| Crystal | Symmetry | lab value | Theory | Vibrationally corrected PBEsol equilibrium volume at 300 K [A^3/atom] |
|---|---|---|---|---|
| Ti5Mo5Ge2B4 | Cm, #8 | - | PBEsol, at 300 K with vibrations | 12.90 |
| calcite-type ScBO3 | R-3c, #167 | volume = 9.93 Å³/atom (diffraction) | PBEsol, at 300 K with vibrations | 10.03 |
| LuYH3 | Fd-3m, #227 | - | PBEsol, at 300 K with vibrations | 13.17 |
| Zr4Rh4Si7 | I4/mmm, #139 | - | PBEsol, at 300 K with vibrations | 15.34 |
| Cd2(CN2)F2 | P2/m, #10 | - | PBEsol, at 300 K with vibrations | 14.44 |
| PbLu2Se4 | P2/m | - | PBEsol, at 300 K with vibrations | 28.11 |
| Th5Pt2In4 | Pbam, #55 | - | PBEsol, at 300 K with vibrations | 25.98 |
| PaGe3 | Pm-3m, #221 | - | PBEsol, at 300 K with vibrations | 18.91 |
| CuPS3 | C2221, #20 | - | PBEsol, at 300 K with vibrations | 19.42 |
| Th2Ir2In | P4/mbm | - | PBEsol, at 300 K with vibrations | 22.65 |